When the wurtzite boron nitride(11-20) surface (3.8 Å film) is calculated with HSE06@PBE, the calculated energy band gap is 3.56 eV. Measurements on bulk BN (phase not stated) find a band gap of 6.4 eV (300 K, indirect). We ran HSE06@PBE on a nanosheet of Mo3S5Se and found that its calculated energy band gap is 2.15 eV. When La2Mg5Cd3 [C222] is calculated with r2SCAN+D3(BJ), the calculated energy band gap is 0.00 eV. When rhombohedral cadmium hafnate (CdHfO3) [R3c] is calculated with HSE06, the calculated energy band gap is 4.09 eV. We ran PBE0@PBE on tetragonal CaCdF4 [P4/mmm] and found that its calculated energy band gap is 6.90 eV. When a slab cut parallel to the (10-11) plane of titanium monoxide (TiO) (about 7 Å thick, with N for the outermost O) is calculated with GGA-PBEsol, the calculated energy band gap is 0.00 eV. We ran PBE+D3(BJ) on In2AlGaSb4 [I-4] and found that its calculated energy band gap is 0.20 eV. When the (110) surface of chalcopyrite CdGeAs2 [I-42d] (16.8 Å film) is calculated with GGA-PBE, the calculated energy band gap is 0.57 eV. As measured, bulk CdGeAs2 (I-42d) has a band gap of 0.53 eV (0 K). When tetragonal CuTh2 [I4/mcm] is calculated with r2SCAN+D3(BJ), the calculated energy band gap is 0.00 eV. Experiment gives it a band gap of 0 eV (a metal, no gap). When the monoclinic GeSiTi(001) surface [C2/c] (4.3 Å film) is calculated with revPBE, the calculated energy band gap is 0.00 eV. We ran PBE+D3(BJ) on a nanosheet of beta-indium monoselenide (2 layers) and found that its calculated energy band gap is 1.12 eV. In the lab, bulk InSe (P63/mmc) shows a band gap of 1.34 eV (12 K, photoluminescence). We ran HSE06@PBE on monoclinic S6Sn2Zr [C2/m] and found that its calculated energy band gap is 1.59 eV. When the rhombohedral ordered In0.5Al0.5P0.5Sb0.5(11-20) surface [R3m] (4.3 Å film) is calculated with HSE06@PBE, the calculated energy band gap is 2.30 eV. We ran HSEsol on the monoclinic ordered NbAs0.5P0.5(010) surface [Pc] (14.3 Å film) (remark: doubtful: the step to a band edge, which was taken from another method's bands, may not hold here) and found that its calculated energy band gap is 0.15 eV. When monoclinic Li4O6PbZr [C2] is calculated with r²SCAN, the calculated energy band gap is 2.80 eV. We ran RPBE on the tetragonal GeSiW(110) surface [I4mm] (13.9 Å film) and found that its calculated energy band gap is 0.00 eV.